DFT results

| Formula | Symmetry | Case | Method | Remark | Net magnetic moment [μB per atom] | lab value |
|---|---|---|---|---|---|---|
| orthorhombic CoMnRhSn | Pmmm, orthorhombic | - | PBEsol+SOC | - | 1.2 | CoMnRhSn (F-43m): saturation moment per atom = 1.208 μB (5 K, SQUID magnetometry) |
| tetragonal Ru4V3Zr | P4/mmm, tetragonal | - | DFT-PBEsol | - | 0.2 | - |
| monoclinic CrNa2S4Ti | P2/m, monoclinic | - | SCAN | - | 0.5 | - |
| Na3Eu2BiS6 | C2/m | - | DFT-r2SCAN | - | 1.0 | - |
| Cs2KMoBrF5 | I4mm | +3% biaxial strain in the (001) plane, other dimensions held | DFT-PBEsol | - | 0.3 | - |
| tetragonal Mn3Nb2Ti | P4/mmm, tetragonal | +1% uniaxial deformation along [100] | r2SCAN-L | - | 0.1 | - |
| Sc3Zr2TiCo6 | Cmmm | -1.2% biaxial strain in the (001) plane | DFT-PBEsol | - | 0.2 | - |
| cubic Ba2BiErO6 | Fm-3m, cubic | - | sX-LDA | doubtful: the run may have ended in a false, metastable or unconverged electronic or spin state | 0.3 | - |
| orthorhombic FeNi5 | Cmmm, orthorhombic | at the lattice parameters of PdNi5 | r2SCAN+rVV10 | - | 1.1 | - |
| cubic F6FeLa | Fm-3m, cubic | +1.6% biaxial strain in (110), no Poisson relaxation | DFT-r2SCAN | - | 0.6 | - |
| tetragonal CoNNi2Pd | P4/mmm, tetragonal | - | DFT-HSE06 | - | 0.8 | - |
| tetragonal Li3O4U | I4/mmm, tetragonal | - | TASK | - | 0.1 | - |
| orthorhombic Co2MnSn3 | Cmmm, orthorhombic | - | DFT-PBEsol | - | 0.5 | - |
| Ni2CoGa | F-43m | - | WC | - | 0.4 | - |
| orthorhombic Au5Ti | Cmmm, orthorhombic | - | DFT-r2SCAN | - | 0.2 | - |
| D03-ordered AlFe3 | - | - | DFT-HSE06 | - | 2.1 | saturation moment per atom = 1.3 μB |